DFT results

| Formula | Space group | System | observed | Theory | Remark | Result |
|---|---|---|---|---|---|---|
| boron phosphide (BP) | R-3m | - | BP (diamond-like, F-43m): bulk modulus = 174 GPa | GFN1-xTB (tight binding) | - | bulk modulus 163 GPa |
| ZnPbSeTe | P3m1 | - | - | r²SCAN | doubtful: the cell is unstable against strain in DFT | elastic constant C11 64.97 GPa; elastic constant C12 23.81 GPa; elastic constant C13 12.02 GPa; elastic constant C33 32.38 GPa; elastic constant C44 -10.98 GPa |
| FeNiB | Fmmm | ε_biax = -3% in the (010) plane | - | PBE | - | lattice constant a 4.086 Å; lattice constant b 7.227 Å; lattice constant c 7.017 Å; density 8.036 g/cm³; mean distance to the nearest neighbour 2.107 Å; shortest distance from Ni to its first shell of neighbours 2.155 Å |
| TiWCN | P3m1 | -3% uniaxial strain parallel to [0001] | - | PBEsol | - | mean transverse strain 0.440 % |
| η′-Cu6Sn5 | - | ε_biax = -3% in the (001) plane | unstrained Cu6Sn5 (C2/c): volume = 17.78 Å³/atom (diffraction) | MACE-MPA-0 (machine-learned potential) | - | volume 18 Å³/atom |
| CaLa2ZrO6 | P21/c | - | - | PBEsol | - | volume 14 Å³/atom |
| Ti8BiO7 | Cmmm | ε_biax = +2.4% in the (001) plane | - | MACE-MPA-0 (machine-learned potential) | - | volume 13 Å³/atom |
| Pb2ZrTiO6 | P4mm | +1% uniaxial strain along [110], other dimensions held | - | PBEsol | - | computed smallest direct gap 2.824 eV |